{"compound": "Y4AsO4Cl", "space_group": "C2/m", "method": "SevenNet-l3i5 (machine-learned potential)", "V/N [Å^3/atom]": 18}
{"compound": "AgCu3OS", "space_group": "R3m", "method": "MACE-MPA-0 (machine-learned potential)", "remark": "doubtful: it relaxed to a cell whose proportions differ from the given one's by over 8%", "elastic modulus C44 [GPa]": 4.21, "Poisson's ratio (Voigt–Reuss–Hill average)": 0.462, "speed of sound (longitudinal, polycrystalline) [km s⁻¹]": 3.026, "polycrystalline transverse sound velocity [km s⁻¹]": 0.804, "elastic-constant Debye temperature TD [K]": 104.9}
{"compound": "SrLuCuS3", "space_group": "Cmcm", "system": "-1.5% biaxial strain in the (001) plane", "method": "PBE", "V/N [Å^3/atom]": 21, "lab value": "unstrained SrLuCuS3 (Cmcm): volume = 21.15 Å³/atom (298 K, diffraction)"}
{"compound": "Ba2BiTaO6", "space_group": "I4/m", "system": "+1.2% strain applied along the [001] axis", "method": "PET-OMAD-S (machine-learned potential)", "V/N [Å^3/atom]": 16}
{"compound": "CuGaO2", "space_group": "Cmc21", "system": "(010) biaxial strain, ε∥ = +4.5%, ε⊥ = 0", "method": "rev-vdW-DF2", "theoretical E_gap [eV]": 0.0, "lab value": "unstrained CuGaO2 (Pna21): band gap = 1.47 eV (powder, diffuse reflectance absorption edge)"}
{"compound": "Ga5P2As2Sb", "space_group": "Cm", "method": "MACE-MPA-0 (machine-learned potential)", "V/N [Å^3/atom]": 24}
{"compound": "HfZr2TiO8", "space_group": "C222", "method": "r2SCAN", "remark": "doubtful", "harmonic average of the effective mass of holes over crystal directions [m_0]": 2.867}
{"compound": "Al3PAs2", "space_group": "Imm2", "system": "-0.5% strain applied along the [010] axis", "method": "r2SCAN", "theoretical E_gap [eV]": 1.8}
{"compound": "HfZrO4", "space_group": "Pban", "method": "PBEsol", "average electron effective mass [m_0]": 0.82}
{"compound": "ScInN2", "space_group": "C2/m", "method": "PBEsol", "bulk modulus K [GPa]": 195}
{"compound": "CuZnO2", "space_group": "P-4m2", "system": "(001) biaxial strain, ε∥ = +3%, ε⊥ = 0", "method": "PBE", "density of states within about 0.2 eV of the Fermi energy [states/eV per atom]": 0.722}
{"compound": "Cu2ClBr", "space_group": "P3m1", "method": "GFN1-xTB (tight binding)", "wavenumber of the lowest-lying optical phonon at the Brillouin zone centre (negative if imaginary) [cm-1]": 44.91}
{"compound": "Zr3Cu4Ge2", "space_group": "P-62m", "system": "+2% strain applied along the [1-100] axis", "method": "r2SCAN+rVV10", "density of states within about 0.2 eV of the Fermi energy [states/eV per atom]": 0.360}
{"compound": "In2Ga3AlP6", "space_group": "P3m1", "method": "PET-MAD-S 1.6 (machine-learned potential)", "wavenumber of the lowest-lying optical phonon at the Brillouin zone centre (negative if imaginary) [cm-1]": 40.18}
{"compound": "zinc-blende GaAs", "system": "ε_biax = -1.5% in the (001) plane", "method": "RPBE", "V/N [Å^3/atom]": 24, "lab value": "unstrained GaAs (F-43m): volume = 22.59 Å³/atom (diffraction)"}
{"compound": "Na3AsSe4", "space_group": "I-43m", "method": "PET-OMAD-S (machine-learned potential)", "formation energy from the elements [eV/atom]": -0.7}
{"compound": "InCuO", "space_group": "P4322", "system": "at 3 gigapascals", "method": "r2SCAN", "change in cell volume [%]": -4.918}
{"compound": "cubic BaSnO3", "system": "+1% strain applied along the [001] axis", "method": "GLLB-SC", "remark": "doubtful", "harmonic average of the effective mass of holes over crystal directions [m_0]": 1.267}
{"compound": "CuAgCl2", "space_group": "P-4m2", "method": "PBEsol", "remark": "doubtful: the gap is so narrow that the bands may be inverted", "average electron effective mass [m_0]": 0.16}
{"compound": "SnCd2Se2Te", "space_group": "P-3m1", "system": "in the SnGe2Se2Te lattice", "method": "PBEsol", "⟨dNN⟩ [Å]": 2.868, "avg. NN distance at the Cd site (6 neighbors) [Å]": 2.889}
{"compound": "Ge2BiSb3Te8", "space_group": "Cm", "system": "at 4.5 gigapascals", "method": "PBE", "unit-cell edge length a [Å]": 25.96, "lattice constant b [Å]": 4.173, "unit cell dimension c [Å]": 7.343, "ρ_calc [g/cm^3]": 7.303, "⟨dNN⟩ [Å]": 2.942, "distance from bismuth to the closest atom in its first coordination shell [Å]": 3.025}
{"compound": "Cd2ZnS2Se", "space_group": "Imm2", "method": "Stillinger-Weber (force field)", "V/N [Å^3/atom]": 24}
{"compound": "HfS2", "system": "freestanding sheet, in the HfSe2 lattice", "method": "PBE", "E_vac − E_CBM [eV]": 5.0}
{"compound": "Ba2PbSnO6", "space_group": "P4/mmm", "method": "vdW-DF2", "remark": "doubtful", "density of states within about 0.2 eV of the Fermi energy [states/eV per atom]": 0.271}